Calculated properties

## L10 AuCu (P4/mmm), -1% biaxial strain in the (001) plane
EAM (force field) results
remark: doubtful: it relaxed to a cell whose proportions differ from the given one's by over 8%; without LO-TO splitting
maximum zone-center phonon frequency (no LO-TO splitting): 195 cm^-1

## CaC2-type LaC$_2$, +1.6% uniaxial strain along [001], other dimensions held
r2SCAN results
remark: without LO-TO splitting
maximum zone-center phonon frequency (no LO-TO splitting): 1667 cm^-1

## GaAlNP (R3m), at 10 GPa
PBE results
remark: without LO-TO splitting
maximum zone-center phonon frequency (no LO-TO splitting): 704 cm^-1

## K$_2$SnI$_6$ (P4/mnc)
MACE-MPA-0 (machine-learned potential) results
remark: without LO-TO splitting
maximum zone-center phonon frequency (no LO-TO splitting): 146 cm^-1

## CaZnAsI (Pmm2)
MACE-MPA-0 (machine-learned potential) results
remark: without LO-TO splitting
maximum zone-center phonon frequency (no LO-TO splitting): 270 cm^-1

## GaN (P6$_3$/mmc)
LDA results
remark: without LO-TO splitting
maximum zone-center phonon frequency (no LO-TO splitting): 749 cm^-1
observed: GaN (F-43m): highest zone-centre phonon 552 cm⁻¹

## GeC (P3m1), -3% biaxial strain in the (0001) plane
PBEsol results
remark: without LO-TO splitting
maximum zone-center phonon frequency (no LO-TO splitting): 797 cm^-1

## GaBP2 (P3m1)
PBEsol results
remark: without LO-TO splitting
maximum zone-center phonon frequency (no LO-TO splitting): 707 cm^-1

## BiAs$_3$Se$_2$Te$_4$ (Imm2)
MACE-MPA-0 (machine-learned potential) results
remark: without LO-TO splitting
maximum zone-center phonon frequency (no LO-TO splitting): 156 cm^-1

## Mo$_2$Se$_2$TeS, free-standing 2D crystal, +1.5% biaxial strain in its plane
CHGNet 0.3.0 (machine-learned potential) results
remark: without LO-TO splitting
maximum zone-center phonon frequency (no LO-TO splitting): 261 cm^-1

## trigonal K$_2$GeF$_6$
r2SCAN results
remark: without LO-TO splitting
maximum zone-center phonon frequency (no LO-TO splitting): 611 cm^-1
observed: highest zone-centre phonon 630 cm⁻¹ (powder, Raman)

## GeSi2 (P-3m1), +2% biaxial strain in the (0001) plane
PBE results
remark: without LO-TO splitting
maximum zone-center phonon frequency (no LO-TO splitting): 475 cm^-1

## InGaS$_2$, free-standing 2D crystal, on the lattice of InGaSe2
PET-OMAD-S+D3(BJ) (machine-learned potential) results
remark: without LO-TO splitting
maximum zone-center phonon frequency (no LO-TO splitting): 300 cm^-1

## orthorhombic perovskite BaZrS$_3$, +2% biaxial strain in the (100) plane
r2SCAN results
remark: without LO-TO splitting
maximum zone-center phonon frequency (no LO-TO splitting): 364 cm^-1

## SrC$_2$ (C2/c), on the lattice of CaC2
PBEsol results
remark: without LO-TO splitting
maximum zone-center phonon frequency (no LO-TO splitting): 1927 cm^-1
observed: unstrained SrC2 (I4/mmm): highest zone-centre phonon 1850 cm⁻¹ (powder)

## Ba$_2$PbHf$_3$O$_9$ (P4/mmm)
MACE-MPA-0 (machine-learned potential) results
remark: without LO-TO splitting
maximum zone-center phonon frequency (no LO-TO splitting): 737 cm^-1